Cl2Mg2S (P-3m1, #164)
functional: evGW0
calculated E_g: 6.65 eV

LaAcN3 (lanthanum actinium nitride) (I2_13, #199)
functional: HSE
calculated E_g: 0.55 eV

AlSbTe4Zn4 (I-4, #82)
functional: HSE
calculated E_g: 2.02 eV

zinc hydroxide (Pna2_1, #33)
functional: r²SCAN+rVV10
calculated E_g: 2.89 eV

MgSiAs2 (P-42c)
functional: GW (G₀W₀@r²SCAN)
calculated E_g: 1.30 eV
measured: MgSiAs2 (I-42d): band gap = 1.83 eV

Al4P2Se3 (Cc)
functional: HSE
calculated E_g: 2.47 eV

PbBiTe2Br (R-3m)
functional: HSE
calculated E_g: 1.44 eV

MgNi2Co2O5 (magnesium nickel cobalt oxide) (R-3m, #166)
functional: r²SCAN+U
calculated E_g: 2.91 eV

ordered BeBr0.5Cl1.5 (Pmn2_1, #31)
functional: HSE
calculated E_g: 7.12 eV

Li-Nb-Ir-Sn compound LiNbIrSn (F-43m, #216)
functional: r²SCAN
calculated E_g: 0.00 eV

RbPbSb (rubidium lead antimonide) (Pnma, #62)
functional: HSE
calculated E_g: 0.46 eV

Ba3Pt3F16 (barium platinum fluoride) (P-1, #2)
functional: GW (G₀W₀@HSE06)
calculated E_g: 5.51 eV